First-principles data

Task: estimate the DFT-PBEsol result for tetragonal Na₄IrO₄ in I4/m (P = 10 GPa).
Answer: lowest optical phonon frequency at Γ (imaginary shown as negative) 157.0 cm-1

Q: What does MACE-MPA-0+D3(BJ) (machine-learned potential) give for BiSbSeTe2 in Cm?
A: The configurational energy (P21/m ordering taken as zero) is -1.255 meV atom⁻¹.

Q: What does DFT-PBE give for γ-KNO₃ (+1% axial strain in the [1-100] direction)?
A: The average volume per atom is 17 Å^3/atom.
As measured, unstrained KNO3 (R3m) has a volume of 15.53 Å³/atom (298 K, diffraction).

Q: What does DFT (LDA) give for rhombohedral LiZrS₂ in R3m?
A: The density of states N(E) averaged over approximately EF ± 0.2 eV is 0.358 states/eV per atom and the average band velocity magnitude at EF is 5.469 10⁵ m/s.

Task: estimate the PET-OMat-S (machine-learned potential) result for tetragonal CaMnPb in P4/nmm (remark: not the ground state).
Answer: compression modulus 41 GPa

Q: What does DFT-PBE give for a nanosheet of ordered Sn₀.₅Ge₀.₅Se₂?
A: The computed E_gap is 0.3 eV.

Task: estimate the DFT (LDA) result for CsPbClBr2 in P4/mmm.
Answer: CBM effective mass 0.17 m_e

Q: What does AM05 give for cubic Ca₃PCl₃ (lattice parameters set to Ca₃AsCl₃ values)?
A: The reciprocal of the direction-averaged inverse hole effective mass is 0.437 m_e.

Task: estimate the PBE+D3(BJ) result for hexagonal SbVSe₄ in P-6m2 (ε_biax = +1% in the (0001) plane).
Answer: magnetization M 0.1 μB/atom

Q: What does PW91 give for hexagonal MnTe in P6₃/mmc?
A: The maximum spin magnetic moment on a single atom is 3.604 μ_B.
Experimentally, it has an ordered moment of 4.62 μB (for Mn, at 2 K, by neutron diffraction, on a single crystal).

Task: estimate the DFT-PBEsol result for trigonal Cd₅BeS₃Se₃ in P3m1.
Answer: formation energy -0.6 eV atom⁻¹

Q: What does DFT-PBE give for NiSi in Fm-3m?
A: The formation energy is 0.0 eV atom⁻¹.
In the lab, NiSi (Pnma) shows a formation enthalpy of -86.3 kJ/mol.

Q: What does PET-OMat-S (machine-learned potential) give for monoclinic HfSiC₂ in Pm?
A: The compression modulus is 182 GPa.

Q: What does DFT-HSE06 give for a sheet of Ti2Cl3Br3?
A: The maximum spin magnetic moment on a single atom is 0.833 μ_B.

Q: What does PET-MAD-S 1.6 (machine-learned potential) give for a sheet of ZrSnSe4 (+0.75% biaxial strain in its plane)?
A: The strain energy is 1.128 meV atom⁻¹ and the mean in-plane stress (σxx + σyy)/2 (negative in compression) is 0.557 N/m.

Task: estimate the DFT-PBEsol result for L10 MnGa in P4/mmm.
Answer: formation energy -0.2 eV atom⁻¹

Q: What does MACE-MPA-0 (machine-learned potential) give for SnGe5 in Imm2 (+0.8% biaxial strain in the (100) plane)?
A: The average volume per atom is 25 Å^3/atom.

Q: What does DFT (LDA) give for orthorhombic Cd₃SeTe₂ in Imm2 (P = 4 GPa)?
A: The computed lowest direct bandgap is 0.736 eV.

Q: What does DFT (LDA) give for monoclinic CSi₃ in Pm?
A: The average volume per atom is 14 Å^3/atom.

Q: What does PBE+D3(BJ) give for 2H-NbS2 in P63/mmc (at 8 GPa)?
A: The lowest optical phonon frequency at Γ (imaginary shown as negative) is 20.73 cm-1.

Task: estimate the DFT-r2SCAN result for monoclinic MgSiO₃ in Cm (P = 2.5 GPa) (remark: doubtful).
Answer: reciprocal of the direction-averaged inverse hole effective mass 1.676 m_e

Q: What does DFT (LDA) give for cubic RuSi₂ in Fm-3m?
A: The average volume per atom is 15 Å^3/atom.

Task: estimate the rev-vdW-DF2 result for monoclinic ordered Hg₀.₅Zn₀.₅Se in C2/m (lattice parameters set to HgZnTe₂ values).
Answer: mean NN distance 2.613 Å and mean distance between the selenium site and the 4 closest atoms 2.705 Å

Q: What does DFT-r2SCAN give for orthorhombic ordered Ba₀.₅Sr₀.₅Zr₀.₅Ti₀.₅O₃ in Pmm2 (ε_biax = +1.5% in the (001) plane)?
A: The lattice strain perpendicular to the (001) planes is -1.158 %.

Q: What does MACE-MPA-0 (machine-learned potential) give for trigonal ordered Sn₀.₁₂₅Si₀.₈₇₅ in P3m1 (+2.4% axial strain in the [0001] direction)?
A: The average volume per atom is 23 Å^3/atom.

Task: estimate the DFT (LDA) result for tetragonal SbMnO₃ in I4mm.
Answer: magnetization M 0.0 μB/atom

Q: What does DFT-PBEsol give for orthorhombic Re₃Co₅ in Pmm2 (ε_biax = -2.4% in the (010) plane) (remark: doubtful)?
A: The strain energy is 27.64 meV atom⁻¹.

Q: What does DFT-PBE give for cubic CaSnO₃ in Pm-3m (lattice parameters set to SrSnO₃ values)?
A: The Voigt–Reuss–Hill shear modulus is 76.32 GPa, the Young's modulus (Voigt–Reuss–Hill average) is 190.4 GPa, the elastic stiffness c11 is 249.8 GPa, the elastic stiffness c12 is 63.78 GPa and the elastic stiffness c44 is 66.85 GPa.
Measurements on unstrained CaSnO3 (Pnma) find a shear modulus of 88 GPa (powder, ultrasonic interferometry).

Task: estimate the DFT-PBE result for rhombohedral PbBi₂SnO₆ in R32.
Answer: computed lowest direct bandgap 0.816 eV

Q: What does DFT-r2SCAN give for TaVCN in P-6 (on the lattice of TaNbCN)?
A: The density of states N(E) averaged over approximately EF ± 0.4 eV is 0.402 states/eV per atom.

Q: What does rev-vdW-DF2 give for trigonal NbMoSe₃S in P3m1?
A: The lowest optical phonon frequency at Γ (imaginary shown as negative) is 22.98 cm-1.

Q: What does DFT-r2SCAN give for monoclinic TaNbO₅ in Pm (P = 3 GPa)?
A: The average volume per atom is 14 Å^3/atom.